First-principles data

[r2SCANh] Zn2P2S6 (C2/m): calculated direct gap Eg^dir = 3.60 eV, crystallographic density Dx = 3.08 g cm⁻³, decomposition energy ΔEd (compound minus competing phases) = 9 meV atom⁻¹; vs measured: density 3.207 g/cm³ (monoclinic, calculated from X-ray cell)
[DFT-PBE] cubic perovskite cesium europium chloride: calculated direct gap Eg^dir = 0.62 eV; vs measured: CsEuCl3 (P4/mbm): optical gap 2.91 eV (powder, diffuse reflectance)
[DFT-r2SCAN] cubic Ba2TlSbO6 (#225): calculated direct gap Eg^dir = 0.21 eV
[DFT-HSE06] anti-CdCl2-type Cs2O (R-3m): calculated direct gap Eg^dir = 2.93 eV; vs measured: smallest direct gap 2.2 eV (powder, 4.2 K, optical absorption)
[HSEsol] tetragonal AlHgLiCl4 (#82): calculated direct gap Eg^dir = 5.05 eV, crystallographic density Dx = 2.73 g cm⁻³, decomposition energy ΔEd (compound minus competing phases) = 99 meV atom⁻¹
[DFT-r2SCAN] monoclinic Fe2CdAg2S5 (#9): calculated direct gap Eg^dir = 0.93 eV
[DFT-HSE06] Pb2AuBr3F2 (Cmcm): calculated direct gap Eg^dir = 2.91 eV
[DFT-HSE06] NaYMn2O6 (R32): calculated direct gap Eg^dir = 2.61 eV
[DFT-HSE06] monoclinic calcium hydroxide (Ca(OH)2) (#14): calculated direct gap Eg^dir = 6.40 eV
[DFT-HSE06] triclinic Hf3In2Lu2O12 (#2): calculated direct gap Eg^dir = 4.96 eV
[DFT-HSE06] tetragonal Lu2Ca3C7 (#139): calculated direct gap Eg^dir = 0.17 eV
[DFT-HSE06] cubic SiNF (#198): calculated direct gap Eg^dir = 5.31 eV